Computed values

* GdAuAs2 (gadolinium gold arsenide) in Cmce: r2SCAN volume 20.8 Å³ per atom
* Cs2MnSnS4 in I-4: PBE volume 32.2 Å³ per atom
* In3TiCl2F4 in P4/mmm: r2SCAN+U volume 21.4 Å³ per atom
* LiScSi2O6 in C2/c: r2SCAN volume 11.0 Å³ per atom [measured: volume = 11.02 Å³/atom (diffraction)]
* KYSn in Pnma: r2SCAN volume 35.5 Å³ per atom
* Tl2Cu2GeTe4 in Fmm2: HSEsol volume 26.7 Å³ per atom
* PbBeF4 in P-3m1: HSE06+D3 volume 14.3 Å³ per atom [measured: PbBeF4 (Pnma): volume = 12.91 Å³/atom (diffraction)]
* Ir-Au-Zn compound IrAu3Zn5 in I4mm: r2SCAN volume 15.0 Å³ per atom